DFT results

* SnPbSi2Te6 (P312, No. 149): rVV10 compression modulus 25 GPa
* FrCsPb2F6 (Fm-3m, No. 225), -0.8% (111) biaxial strain: PET-MAD-S 1.6 (machine-learned potential) (remark: without LO-TO splitting) maximum zone-center phonon frequency (no LO-TO splitting) 457 cm⁻¹
* Si2GeSn (R3m), +2.4% biaxial strain in the (0001) plane: r²SCAN a-axis length 4.172 Å, lattice constant c 19.96 Å, volumetric mass density 4.100 g/cm^3, average distance from each atom to its closest neighbor 2.473 Å, shortest Sn nearest-neighbour distance 2.594 Å, longest Sn–neighbour distance in the first coordination sphere 2.607 Å
* Mn2CoGe (F-43m): WC (remark: doubtful) total magnetic moment per atom 0.71 μ_B/atom; vs experimental value: saturation moment per atom 0.7475 μB (polycrystal, 5 K, SQUID)
* TaNb2C3 (P-62c, No. 190): PET-OMAD-S (machine-learned potential) compression modulus 268 GPa
* NbVMo (P3m1, No. 156): GGA-PBEsol stiffness matrix element C13 185.6 GPa, stiffness matrix element C33 255.6 GPa, stiffness matrix element C44 81.17 GPa, orientationally averaged unscreened plasma frequency 6.982 eV, ω_p (basal plane) 6.989 eV, Drude plasma energy ħω_p along the c axis 6.970 eV
* CdHgTe2 (R3m, No. 160): Stillinger-Weber (force field) lowest Γ-point phonon frequency excluding acoustic modes (imaginary reported as negative) 29.48 cm⁻¹
* Rb2SiGeH6 (Pm, No. 6): GGA-PBEsol average ε_∞ 3.901, static refractive index n(0) averaged over directions 1.975
* Mg2Cd3ZnS6 (C222): PET-OMAD-S (machine-learned potential) formation energy -0.92 eV atom⁻¹
* Ga2Al4P3Bi3 (P-4m2, No. 115): r²SCAN lowest Γ-point phonon frequency excluding acoustic modes (imaginary reported as negative) 36.70 cm⁻¹, directionally averaged lattice thermal conductivity κ_L at 300 K 15.31 W m-1 K-1, lattice contribution to the thermal conductivity normal to the c axis at 300 K 18.19 W m-1 K-1, c-axis phonon thermal conductivity κ_ph at T = 300 K 9.557 W m-1 K-1, average lattice thermal conductivity of the isotopically pure crystal at 300 K 15.38 W m-1 K-1
* Ni6In2C (Fm-3m): GGA-PBEsol volume 11.7 Å^3/atom
* CsNaAuBi (Ama2): LDA calculated direct band gap 0.512 eV